First-principles data

SevenNet-0 (machine-learned potential) predicts that tetragonal Ge4LiScZn4 (P4mm) has a volume of 18.3 Å³ per atom.
PBE predicts that cubic CuRh2Se4 (Fd-3m) (ε_biax = -1% in the (110) plane) (remark: doubtful: the average over energy may be far from the value at the Fermi level itself, and can even change the other way) has a density of states within about 0.4 eV of the Fermi level of 0.439 states/eV per atom.
PBE gives orthorhombic ordered Ga0.5Al0.5P0.5Sb0.5 (Pmm2) a shear modulus (Hill average) of 36.50 GPa, a Young's modulus (Hill average) of 91.29 GPa, a Poisson's ratio (Hill average) of 0.251, a Vickers hardness (empirical estimate) of 5.511 GPa and a longitudinal speed of sound in a polycrystal of 5.172 km/s.
MACE-MPA-0 (machine-learned potential) predicts that hexagonal Co3La7 (P63mc) has a lowest optical phonon at the zone centre (negative if imaginary) of 12.19 cm⁻¹.
PBE+D3(BJ) gives trigonal ordered Mg0.25Cd0.25Zn0.5O (P3m1) (ε_biax = +0.75% in the (0001) plane) an electron effective mass of 0.17 electron masses.
PET-OMat-S (machine-learned potential) predicts that orthorhombic HfMnO2S2 (Cmmm) (pressure: 16 GPa) has a volume of 14.3 Å³ per atom.
LDA predicts that monoclinic IrNa2O3 (C2/m) has a density of states within about 0.4 eV of the Fermi level of 0.541 states/eV per atom, a spin polarisation near the Fermi level of -26.07 % and a largest spin moment on one atom of 0.467 μB. In the lab, it shows an ordered moment of 0.22 μB (for Ir, zigzag order, neutron diffraction).
EAM (force field) predicts that Fe2PtNi (R-3m) has a shear modulus (Hill average) of 42.67 GPa, a Young's modulus (Hill average) of 117.5 GPa, an elastic constant C11 of 258.7 GPa, an elastic constant C12 of 130.2 GPa, an elastic constant C13 of 96.43 GPa and an elastic constant C33 of 266.8 GPa.
PBEsol gives a sheet of ordered SnS0.5Se1.5 (remark: doubtful) an electron affinity of 5.16 eV.
PBE predicts that rhombohedral Sb ((0001) in-plane biaxial strain of +2.4%, no out-of-plane cell relaxation) (remark: doubtful: the k-mesh, or the interpolation on it, may be too coarse) has a density of states within about 0.2 eV of the Fermi level of 0.067 states/eV per atom.
HSE06@PBE gives GeSiO4 (Cmmm) a calculated band gap of 4.63 eV.
PBE gives hexagonal ordered Ta0.5Nb0.5C (P-6m2) (ε_biax = +0.8% in the (0001) plane) a density of states within about 0.2 eV of the Fermi level of 0.439 states/eV per atom, a mean Fermi velocity of 6.161 10⁵ m/s, an energy relative to the unstrained cell of 2.874 meV/atom and a mean in-plane stress, positive in tension of 4.210 GPa.
PBE gives tetragonal O5VW (I4mm) (pressure: 9 GPa) a density of states within about 0.2 eV of the Fermi level of 0.300 states/eV per atom.
r²SCAN predicts that Cs2AgInCl6 double perovskite (Fm-3m) (remark: doubtful) has a hole mass (harmonic mean over directions) of 0.717 m_e.
vdW-DF-cx predicts that orthorhombic ordered NiGe0.5Si0.5 (Pmn21) (uniaxial strain ε = -0.75% along [001]) has a density of states within about 0.2 eV of the Fermi level of 0.280 states/eV per atom.
PBEsol predicts that trigonal ordered CdS0.5Se0.5 (P3m1) (remark: without LO-TO splitting) has a highest zone-center phonon of 264 cm⁻¹.
revPBE+D3(BJ) gives orthorhombic ordered In0.2Ga0.2Al0.6P (Imm2) a hole mass (harmonic mean over directions) of 0.321 m_e.
PET-OMAD-S (machine-learned potential) gives monoclinic ordered Ta0.5Nb0.5VO5 (Pm) (ε_biax = -2.4% in the (100) plane) an energy relative to the unstrained cell of 15.65 meV/atom and a mean in-plane stress, positive in tension of -7.985 GPa.
HSE06@PBE predicts that hexagonal ordered GaTe0.5Se0.5 (P-6m2) (uniaxial strain ε = -2% along [1-100]) has a calculated smallest direct gap of 0.860 eV. Experimentally, GaTe0.5Se0.5 (alloy, monoclinic, C2/m) has a band gap of 1.8 eV (nanostructure, photoluminescence).
PET-OMat-S (machine-learned potential) predicts that tetragonal AlV2 (P42/mnm) has a formation energy of -0.16 eV per atom.
PBE+D3(BJ) gives γ-InSe a lattice constant a of 4.045 Å, a lattice constant c of 24.88 Å, a density of 5.478 g/cm³ and a mean distance to the nearest neighbour of 2.664 Å. As measured, InSe (R3m) has a = 4, c = 24.946 Å (γ-3R, single crystal) and a density of 5.59 g/cm³ (rhombohedral).
PET-OMat-S (machine-learned potential) gives tetragonal SbSe3 (P4/mmm) (strained +1.8% in shear between [001] and [100]) a lowest optical phonon at the zone centre (negative if imaginary) of 36.60 cm⁻¹.
MACE-MPA-0 (machine-learned potential) predicts that Ti3MoAl8 (Imm2) (+3% biaxial strain in the (001) plane) has an energy relative to the unstrained cell of 14.67 meV/atom and a mean in-plane stress, positive in tension of 4.557 GPa.
MACE-MPA-0 (machine-learned potential) gives orthorhombic O4TiV (Cmmm) a volume of 10.6 Å³ per atom.
PBE0@PBE gives AgNO3 (R3m) a calculated band gap of 4.32 eV.
r2SCAN+D3(BJ) gives β-BiI (C2/m) (ε_biax = +2.4% in the (100) plane) (remark: doubtful) a hole mass (harmonic mean over directions) of 0.402 m_e.
HSE06@PBE gives Ge3N4 (I-43d) a calculated band gap of 2.98 eV.
PBE+D3(BJ) predicts that 4H-SZn (ε_biax = -1.5% in the (0001) plane) has a lowest optical phonon at the zone centre (negative if imaginary) of 62.47 cm⁻¹.
PET-MAD-S 1.6 (machine-learned potential) predicts that Nb2O5 (Pmm2) (+1.5% biaxial strain in the (001) plane) has a volume of 12.7 Å³ per atom. Experimentally, unstrained Nb2O5 (C2/c) has a volume of 11.91 Å³/atom (diffraction).
WC gives monoclinic CuMgS2 (C2/m) a density of states within about 0.2 eV of the Fermi level of 0.424 states/eV per atom and a mean Fermi velocity of 4.425 10⁵ m/s.
PET-MAD-S 1.6 (machine-learned potential) gives hexagonal CdGa5 (P-6m2) a formation energy of 0.14 eV per atom.
LDA gives orthorhombic Co6RhRu (Pmm2) a calculated band gap of 0.00 eV.